B8As7P in P3m1 by LDA -> hole mass (harmonic mean over directions) 0.312 m_e
BaYAg2 intermetallic in P4/mmm by r2SCAN+SOC -> density of states within about 0.4 eV of the Fermi level 0.784 states/eV per atom
magnesium mercury zinc selenide (Mg2HgZn2Se5) in I-4m2 by PBEsol -> mean electron mass 0.10 m_e
GaNa4I3Cl2 in Cm by r2SCAN -> energy of formation -1.51 eV/atom
Ti2N (dititanium nitride) in Pmmn by HSEsol -> volume 12.0 Å³/atom; vs measured: Ti2N (I41/amd): volume = 12.58 Å³/atom (diffraction)
Ga4NP2As in R3m by LDA -> volume 18.1 Å³/atom
CdPb4STe4 in R-3m, ε_biax = -1.6% in the (0001) plane by HSE06 -> lattice constant a 4.397 Å, lattice constant c 55.53 Å, density 7.951 g/cm³, mean distance to the nearest neighbour 3.100 Å, shortest distance from Te to its first shell of neighbours 3.042 Å, longest distance from Te to its first shell of neighbours 3.236 Å
tantalum titanium silicide (TaTiSi) in Fmmm, at the lattice parameters of HfTiSi by PBEsol+SOC -> computed band gap 0.00 eV